## P2Te2S (space group #166)
optB88-vdW results
hole mass (harmonic mean over directions): 0.255 m_e

## RhCdCl6 (space group #148)
MS0 results
volume: 22.9 Å³/atom

## Pb2SnZn6Sc6 (space group #12)
DFT (r2SCAN) results
mean distance from the Pb site to its 2 nearest neighbours: 2.814 Å

## FeRu2Co (space group #123)
DFT-PBEsol results
density: 11.24 g/cm³
mean distance to the nearest neighbour: 2.541 Å
lattice constant a: 2.556 Å
lattice constant c: 7.169 Å
mean distance from the Fe site to its 12 nearest neighbours: 2.544 Å

## Sn2LaCsO6 (space group #123), uniaxial strain ε = -1% along [001]
DFT (r2SCAN) results
energy relative to the unstrained cell: 1.367 meV/atom
uniaxial stress, positive in tension: -2.808 GPa

## CaBaAsH (space group #186)
DFT-PBEsol results
bulk modulus: 33 GPa

## Zr2N2O (space group #12), ε_biax = +1% in the (100) plane
MACE-MPA-0 (machine-learned potential) results
energy relative to the unstrained cell: 2.450 meV/atom
mean in-plane stress, positive in tension: 3.046 GPa

## Ba4Sn3O10 (space group I4/mmm)
rigid-ion Morse (force field) results
shear modulus (Hill average): 64.60 GPa
Young's modulus (Hill average): 165.5 GPa
elastic constant C11: 229.3 GPa
elastic constant C12: 78.96 GPa
elastic constant C13: 75.01 GPa
elastic constant C33: 218.2 GPa

## SiZr3O8 (space group #115)
hybrid DFT (HSE06) results
theoretical smallest direct gap: 3.221 eV

## Mo3Ru4Ti (space group I4/mmm)
hybrid DFT (HSE06) results
lowest optical phonon at the zone centre (negative if imaginary): 62.74 cm⁻¹

## ordered Mg0.125Zn0.875O (space group #156)
DFT (r2SCAN) results
density: 5.333 g/cm³
mean distance to the nearest neighbour: 1.971 Å
lattice constant a: 6.491 Å
lattice constant c: 5.206 Å
mean distance from the Mg site to its 3 nearest neighbours: 1.960 Å

## LaRuAuGa2 (space group P4/nmm)
WC results
density of states within about 0.2 eV of the Fermi level: 0.749 states/eV per atom

## Pb3Be4S3Te4 (space group R3m)
MGGAC results
density of states within about 0.4 eV of the Fermi level: 0.169 states/eV per atom

## Al3Ga4N4As3 (space group Imm2)
MACE-MPA-0 (machine-learned potential) results
remark: doubtful: it relaxed to a cell whose proportions differ from the given one's by over 8%
bulk modulus: 95 GPa

## Zn5HgS4Te2 (space group #146)
DFT (LDA) results
energy of formation: -0.61 eV/atom

## D019 Fe3Ge (space group P63/mmc), +1.2% uniaxial strain along [0001]
DFT-PBEsol results
mean transverse strain: -0.280 %

## La2Si2O7 (lanthanum disilicate) (space group #4)
r²SCAN+D3(BJ) results
remark: without LO-TO splitting
top optical phonon: 959 cm-1

## Al2MnV (space group #123), (001) biaxial strain, ε∥ = +3%, ε⊥ = 0
DFT-PBEsol results
remark: doubtful
mean Fermi velocity: 2.710 10⁵ m/s

## Sr2AlNbO6 (space group P4/mmm), P4/mmm order with 33% unlike pairs
hybrid DFT (HSE06) results
volume: 12.0 Å³/atom

## Pd5Rh3 (space group #119)
PET-OMAD-S (machine-learned potential) results
volume: 14.1 Å³/atom

## L10 FeNi, +2.25% shear, axes [100] and [001]
DFT-PBEsol results
density of states within about 0.2 eV of the Fermi level: 0.646 states/eV per atom
mean Fermi velocity: 4.507 10⁵ m/s
spin polarisation near the Fermi level: -31.17 %
largest spin moment on one atom: 2.532 μB
energy relative to the unstrained cell: 2.498 meV/atom
shear stress: 3.293 GPa
measured: unstrained FeNi (alloy, Fm-3m): ordered moment 2.6 μB (for Fe, neutron diffuse scattering)

## Pd2Si (palladium silicide) (space group #189), uniaxial strain ε = -0.75% along [11-20]
DFT (r2SCAN) results
mean transverse strain: 0.341 %

## CrMnTiO6 (space group #149), +1.2% shear, axes [0001] and [1-100]
hybrid DFT (HSE06) results
remark: not the ground state
largest spin moment on one atom: 2.910 μB

## Kr (krypton) (space group #225)
r²SCAN+rVV10 results
onset of strong absorption (10 per μm): 8.651 eV
reflectance at 589 nm: 3.642 %
refractive index at 589 nm: 1.472
extinction coefficient at 589 nm: 0.000
refractive index at 193 nm: 1.591
extinction coefficient at 193 nm: 0.000
measured: Kr (solid, Fm-3m): refractive index 1.346 (at 546.1 nm, solid at the triple point)